First-principles data

| Compound | Space group | Case | Theory | Cell volume per atom [Å³/atom] | measured |
|---|---|---|---|---|---|
| Si3C | P-3m1 | +3% uniaxial strain along [11-20] | GFN1-xTB (tight binding) | 17 | - |
| tetragonal Nb2Ni | I4/mcm | - | r2SCAN meta-GGA | 16 | - |
| AuIn3P2Se2 | P-4m2 | - | DFT (PBEsol) | 26 | - |
| orthorhombic Pt2PdSi | Fmmm | - | MACE-MPA-0 (machine-learned potential) | 15 | - |
| monoclinic Ge | P2_1/m | - | r2SCAN meta-GGA | 24 | Ge (Fd-3m): volume 22.64 Å³/atom (298 K, diffraction) |
| rhombohedral PtTe | R-3m | (0001) biaxial strain, ε = -0.8% | r²SCAN+D3(BJ) | 23 | unstrained PtTe (R-3m): volume 22.65 Å³/atom (diffraction) |
| monoclinic BaSnP2O8 | C2/m | - | r2SCAN meta-GGA | 14 | volume 14.13 Å³/atom (293 K, diffraction) |
| trigonal GaAl2P3 | P3m1 | external pressure of 1.5 GPa | PET-MAD-S 1.6 (machine-learned potential) | 20 | - |
| rhombohedral HgBeZn2S4 | R3m | - | DFT (PBEsol) | 19 | - |
| orthorhombic YGa3N4 | Pmm2 | - | r²SCAN+D3(BJ) | 13 | - |
| orthorhombic AlTaW4 | Cmmm | - | HSE06 hybrid DFT | 16 | - |
| monoclinic V4Ni | C2/m | (001) biaxial strain, ε = -1.5% | HSE06 hybrid DFT | 12 | - |